We ran rSCAN on AlB4N5 in I-4 (+3% biaxial strain parallel to (001)) and found that its calculated smallest direct gap is 5.644 eV.
We ran DFT (PBEsol) on BaCu2Sn in R-3m (constrained to the BaAu2Sn lattice) (remark: doubtful) and found that its Drude plasma energy (along c) is 2.038 eV.
When Si0.5Ge0.5 (diamond-type random alloy, Fd-3m) is measured, the highest zone-centre phonon is 490 cm⁻¹ (film, 300 K, Raman scattering). When SiGe in Imm2 (-0.8% biaxial strain parallel to (001)) is calculated with GFN1-xTB (tight binding) (remark: without LO-TO splitting), the highest zone-center phonon frequency is 388 cm⁻¹.
We ran vdW-DF-cx on YScSb in P4/nmm and found that its volume is 24.9 Å³ per atom.
When Ga7AlSb8 in R3m is calculated with PET-OMAD-S (machine-learned potential), the volume is 28.6 Å³ per atom.
We ran LAK on Ta2Zr3VN6 in P-6m2 and found that its density of states within about 0.4 eV of the Fermi level is 0.419 states/eV per atom.
When Sr3CuAg2As3 in R32 is calculated with r2SCAN+D4, the volume is 24.1 Å³ per atom.
We ran HSE06 hybrid DFT on AgGa2S3I in Cm and found that its formation energy is -0.67 eV per atom.
We ran AM05 on double perovskite Cs2AgScBr6 and found that its calculated band gap is 2.76 eV.
We ran PBEsol0 on rhombohedral Al4C3 (strained +5.4% in shear between [0001] and [11-20]) and found that its lowest optical phonon at the zone centre (negative if imaginary) is 168.9 cm⁻¹.
When TaWSi2C4 in P3m1 is calculated with MACE-MPA-0 (machine-learned potential), the volume is 11.9 Å³ per atom.
We ran HSE06 hybrid DFT on K3F2Br in Immm (uniaxial ε_[100] = +4.5%, ε⊥ = 0) and found that its calculated band gap is 5.71 eV.